Computed values

lutetium oxide chloride (space group Pmmn, No. 59); r²SCAN+D4; enthalpy of formation: -3.38 eV per atom; vs lab value: LuOCl (R-3m): formation enthalpy -987.3 kJ/mol, or -3.411 eV/atom (solution calorimetry in 1.000 N HCl)
Ca2MnS3 (space group P-3m1); r2SCAN; theoretical density: 3.03 g/cm³; cohesive energy Ec: 4.67 eV per atom